DFT results

Within HSE06, Bi$_2$SnK$_2$ (space group Ibam) is found to have a calculated minimum direct band gap of 0.77 eV.
Within PBE, CaGeSi (space group Cmcm) is found to have a V/N of 23.0 A^3/atom.
Zn$_3$Sc (space group P6$_3$/mmc) was studied in r²SCAN, where its calculated band gap equals 0.00 eV.
ZrK$_2$Se$_3$ (space group C2/c) was studied in PBE, where its mass per unit volume equals 3.37 g/cc and its cohesive energy E$_c$ equals 4.00 eV per atom.
Within HSEsol, SnGaLiS$_4$ (space group I$\bar{4}$) is found to have a net magnetic moment μ of 0.00 Bohr magnetons per atom.
Within r²SCAN, yttrium nickelate (space group Pnma) is found to have a net magnetic moment μ of 0.20 Bohr magnetons per atom.
Within r²SCAN+rVV10, Cu2Sb-type ZnMnSb (space group P4/nmm) is found to have a net magnetic moment μ of 1.17 Bohr magnetons per atom.
MnHgF$_6$ (space group R$\bar{3}$) was studied in r²SCAN+U, where its maximum local moment m$_{max}$ equals 2.51 Bohr magnetons, its magnetization equals 0.33 T and its energy advantage of parallel spin alignment over the best alternative arrangement equals 1 meV per magnetic atom.
MnBaAs$_2$ (space group P2$_1$/m) was studied in r²SCAN, where its net magnetic moment μ equals 0.00 Bohr magnetons per atom.
Within a Pourbaix diagram (r²SCAN, with tabulated energies of ions and oxides), ZnCd$_3$Te$_2$Se$_2$ (space group Pc) is found to have a worst-case fractional loss of atoms except O and H by dissolution or volatilisation at pH 7 for potentials from −0.7 to 0.7 V of 58 %, a volume of O-bearing solid corrosion products normalised to the parent volume where the parent is least stable in the −0.7 to 0.7 V window at pH 7 of 0.6 and a maximum Pourbaix decomposition energy at pH 7 from −0.7 to 0.7 V of 0.61 eV per atom.
Ni$_2$Cs$_3$O$_5$ (space group C2/m) was studied in r²SCAN+U, where its mass per unit volume equals 4.93 g/cc and its energy relative to competing phases equals 96 meV/atom.
ZrLa$_2$CaO$_6$ (space group P2$_1$/c) was studied in r²SCANh, where its calculated band gap equals 5.83 eV.
RbSnClF2 (space group Cmc21) was studied in HSE06, where its E$_f$ equals -2.21 eV per atom.
AlNiKF$_6$ (space group P312) was studied in r²SCAN+rVV10, where its mass per unit volume equals 3.14 g/cc, its energy relative to competing phases equals 29 meV/atom and its cohesive energy E$_c$ equals 4.85 eV per atom.
BeCa$_2$As$_2$ (space group Cmce) was studied in r²SCAN, where its V/N equals 25.4 A^3/atom.
Within PBE, Y$_2$Lu$_3$P$_4$ (space group R$\bar{3}$m) is found to have a V/N of 23.3 A^3/atom.